Simulation summary

NbTe2 (No. 194) by DFT (LDA) -> electronic density of states near the Fermi level (within about 0.2 eV) 0.800 states/eV per atom
rock-salt GeSe (Fm-3m) by DFT (PBEsol) -> mean atomic volume 21.4 Å³ per atom [expt.: GeSe (Pnma): volume = 22.91 Å³/atom (diffraction)]
MgLaTl (P-62m), +0.8% uniaxial strain along [11-20] by PET-OMAD-S (machine-learned potential) -> mean atomic volume 27.5 Å³ per atom [expt.: unstrained MgLaTl (P-62m): volume = 28.07 Å³/atom (diffraction)]
FeCo3S8 (R-3) by PET-OMat-S (machine-learned potential) -> mean atomic volume 13.7 Å³ per atom